Computed values

| formula | symmetry | system | theory | remark | result | expt. |
|---|---|---|---|---|---|---|
| Be2C | Fm-3m | - | MS2 | - | computed VBM–CBM gap 1.42 eV | - |
| NbF5 | C2/m | - | PBEsol | it relaxed far from the starting structure | a-axis lattice constant 10.308 Å; lattice constant b 15.002 Å; c-axis length 5.801 Å; β 92.13 deg | a = 9.627, b = 14.456, c = 5.128 Å (293 K, powder XRD, on the paper's own axes) |
| ScCl3 | R-3 | - | revTPSS | it relaxed far from the starting structure | average volume per atom 33.2 A^3/atom | volume 26.11 Å³/atom (293 K, diffraction) |
| Eu | Im-3m | - | vdW-DF2 | - | isotropic shear modulus 8.66 GPa; Young's modulus of a randomly oriented polycrystal 21.9 GPa; isotropic Poisson's ratio 0.263; elastic stiffness constant C11 19.2 GPa; elastic stiffness constant C12 13.5 GPa; elastic stiffness constant C13 13.5 GPa | Eu (bcc, Im-3m): shear modulus 7.8 GPa (300 K), Young's modulus 18.2 GPa (298 K), Poisson's ratio 0.152 |
| tetragonal TlSe | I4/mcm | - | r2SCAN-L | - | ΔE_f -0.37 eV per atom | formation enthalpy -14.57 kcal/mol, or -0.3159 eV/atom (298 K) |
| cubic Co3O4 | - | - | r2SCANh | - | computed minimum vertical gap between the valence and conduction bands 2.70 eV | - |
| beta-FeSe | P4/nmm | - | r2SCAN0 | - | average volume per atom 23.3 A^3/atom | volume 19.66 Å³/atom (295 K, diffraction) |
| Rb4GeP4S12 | C2/c | - | HSE06 | - | a-axis lattice constant 12.849 Å; lattice constant b 8.374 Å; c-axis length 24.066 Å; β 101.89 deg | - |
| NbCuCs2Se4 | Fddd | - | HSEsol | - | computed VBM–CBM gap 2.57 eV | - |
| AlV4S8 | F-43m | - | PBEsol | - | ΔE_f -1.06 eV per atom | - |
| spinel Ti2LiO4 | - | - | r2SCAN+U, harmonic | the same as without the splitting, since it is a metal in r²SCAN+U | ω_max(Γ) with LO-TO splitting 637 1/cm | - |
| wurtzite BeO | P63mc | - | PBE+D3 | - | ΔE_f -2.77 eV per atom | formation enthalpy -610 kJ/mol (298 K) |
| Lu5Sn3 | P63/mcm | - | r2SCAN+rVV10, corrected for spin-orbit coupling | - | ΔE_f -0.78 eV per atom | - |
| CoSb2O6 | P42/mnm | - | r²SCAN | - | computed VBM–CBM gap 0.11 eV | optical gap 1.82 eV (powder, UV-visible spectroscopy) |
| MgBaF4 | Cmc21 | - | PBEsol | - | average volume per atom 14.5 A^3/atom | volume 14.44 Å³/atom (100 K, diffraction) |
| alpha-Sb5O7I | - | on the r2SCAN+rVV10 structure | GLLB-SC | - | computed VBM–CBM gap 4.54 eV | optical gap 3.3 eV (2MC, single crystal, 298 K, optical absorption edge) |
| CsCl-type CsBr | Pm-3m | on the r2SCAN+rVV10 structure | r2SCAN+rVV10 with independent particles and HSE06's gap, at 589 nm | - | optical refractive index 1.78; linear birefringence 0.000 | refractive index 1.67 (at 3000 nm) |
| SbSBr | Pnma | - | revPBE | it relaxed far from the starting structure | average volume per atom 44.1 A^3/atom | volume 26.75 Å³/atom (diffraction) |
| SnNb2C MAX phase | P63/mmc | - | r²SCAN | - | bulk modulus 171 GPa | bulk modulus 180 GPa (MAX phase) |
| Hg3Bi2S2Cl8 | C2/m | on the r2SCAN+rVV10 structure | DD-r2SCANH with spin-orbit coupling | - | computed VBM–CBM gap 4.05 eV | optical gap 3.26 eV (at an unstated temperature, by optical measurement) |
| Ti3O7H2 | C2/m | - | BLYP | - | computed minimum vertical gap between the valence and conduction bands 3.11 eV | Ti3O7H2 (layered trititanate, C2/m): band gap 3.65 eV (nanostructure, UV-vis diffuse reflectance) |
| tetragonal Heusler SnFeRh2 | - | - | LDA | - | site-resolved spin magnetic moment of Rh 0.34 μ_B; site-resolved spin magnetic moment of Fe 2.92 μ_B | - |
| L12 Al3Sc | - | - | r2SCANh | - | elastic stiffness constant C33 204 GPa; elastic stiffness constant C44 83.3 GPa; elastic stiffness constant C66 83.3 GPa | - |
| sphalerite (ZnS) | - | - | HSE06+D3 | - | ΔE_f -0.96 eV per atom | formation enthalpy -206.1 kJ/mol, or -1.068 eV/atom |